r²SCAN predicts that L10 TaIr has an enthalpy of formation of -0.65 eV atom⁻¹.
r²SCAN gives Cu₃MgS₈ (C2/m) a cohesive energy per atom of 3.46 eV atom⁻¹ and an electronic DOS g(E_F) of 0.402 per eV per atom.
r²SCAN predicts that Na₂PtH₂ (Fdd2) has an enthalpy of formation of -0.30 eV atom⁻¹.
anisotropic Eliashberg theory in PBEsol gives BaPdTlBi (Cmcm) an anisotropic Eliashberg T_c of 1.5 K.
the Bethe-Salpeter equation (on r2SCAN's bands) predicts that GaB2F7 (P1) has a BSE binding energy of the lowest singlet exciton of 1.946 eV, a total oscillator strength of the lowest bright exciton of 5.58 per nm³, a polarization-maximized oscillator strength of the lowest bright excitonic transition of 16.7 per nm³ and an exciton singlet–triplet splitting of 2617.4 meV.
GGA-PBEsol predicts that ThAlGe (P6₃/mmc) has a total magnetic moment per atom of 0.00 μB/atom.
r2SCAN+rVV10 predicts that PbCl2 (P-3m1) (remark: without LO-TO splitting) has a top zone-centre optical mode of 185 1/cm.
r2SCAN+rVV10 gives In₂TiF₆ (Fm-3m) a cell volume per atom of 16.7 Å³ per atom.
r2SCAN+D4 predicts that bct-boron nitride has a density ρ of 3.36 g/cc and an E_hull (compound itself excluded from the hull) of 144 meV per atom. Measurements on BN (phase not stated) find a density of 2.25 g/cm³ (ceramic, 0 to 5% porosity).
DFT-LDA predicts that Re3B2C (P3m1) has an absorption length at 30.4 nm (TDDFT) of 38.8 nm, an absorption length at 58.4 nm (TDDFT) of 4.8 nm, a TDDFT reflectance at 30.4 nm of 0.59 % and a TDDFT reflectance at 58.4 nm of 41.2 %.
the Wannier-Mott model (on r2SCAN's masses and permittivity) predicts that Cd₃PCl₃ (P-3m1) has an exciton Bohr radius (Wannier-Mott model) of 10.3 Å and a Wannier-Mott exciton binding energy of 0.156 eV.
HSE06, on the structure from r2SCAN, of the electrons alone, at long wavelengths predicts that Rb₄Ba₅W₇O₂₈ (P2) has an index of refraction calculated with HSE06 of 1.680 and a HSE06 birefringence of 0.012.
r²SCAN gives KBF4 (F-43m) an enthalpy of formation of -3.19 eV atom⁻¹. Experimentally, KBF4 (Pnma) has a formation enthalpy of -1884 kJ/mol (298 K, solution calorimetry in hydrofluoric acid).
r²SCAN gives LiTi₂S₄ (C2/m) a calculated bandgap of 0.00 eV.
r²SCAN gives Sr₃O(O₂)₂ (I4/mmm) a density ρ of 4.72 g/cc and an E_hull (compound itself excluded from the hull) of 49 meV per atom.
phonons alone in PBEsol, at 300 K predicts that SrAlSi (P-6m2) has an electronic mean free path ℓ at T = 300 K of 4.3 nm.
Boltzmann equation in PET-MAD, on a structure that the potential relaxed and DFT didn't predicts that scandium orthoaluminate (R3c) (temperature: 300) has a mean phonon thermal conductivity κ_ph at 300 K from the Peierls-Boltzmann equation with a learned interatomic potential of 14.48 W/(m K), a maximum directional lattice thermal conductivity κ_lat at T = 300 K (BTE with MLIP force constants) of 15.12 W/(m K), a lowest principal lattice thermal conductivity (LTC) at 300 K from a phonon BTE calculation with a machine learning potential (MLP) of 13.21 W/(m K), a κ_ph anisotropy ratio (max/min, 300 K, MLFF + BTE) of 1.14, an average lattice thermal conductivity without isotope scattering at 300 K from the Boltzmann transport equation with a machine-learned interatomic potential of 14.49 W/(m K) and an average fractional linewidth Γ/ω at T = 300 K from the phonon BTE with an ML potential of 1.3 %.
a learned potential, which relaxed it where DFT didn't predicts that Mg2Ir3Ge (P63/mmc) has a MLIP-relaxed volume of 15.79 Å³ per atom, a formation energy after relaxation with a machine-learned potential only of -0.342 eV atom⁻¹ and an energy above hull (E_hull) from relaxation with only a machine learning interatomic potential of 26 meV per atom.
r²SCAN gives In₆MoO₁₂ (R-3) a density ρ of 6.94 g/cc, an E_hull (compound itself excluded from the hull) of 32 meV per atom and a cohesive energy per atom of 4.72 eV atom⁻¹.
r2SCAN+rVV10 gives AgPb₃SbTe₅ (R3m) a total magnetic moment per atom of 0.00 μB/atom.
r2SCAN+rVV10 predicts that BaTeI (P2₁/c) has a total magnetic moment per atom of 0.00 μB/atom.
r²SCAN predicts that rubidium hexafluorostannate(IV) (P-3m1) has a density ρ of 4.43 g/cc, an E_hull (compound itself excluded from the hull) of -71 meV per atom and a cohesive energy per atom of 4.11 eV atom⁻¹.
r²SCAN predicts that ThHfSn (P4/nmm) has a density ρ of 10.75 g/cc, an E_hull (compound itself excluded from the hull) of 41 meV per atom, a cohesive energy per atom of 5.66 eV atom⁻¹ and an electronic DOS g(E_F) of 0.69 per eV per atom.
GGA-PBE predicts that Zr₂Cu (I4/mmm) has a cell volume per atom of 19.5 Å³ per atom. When it is measured, the volume is 19.33 Å³/atom (diffraction).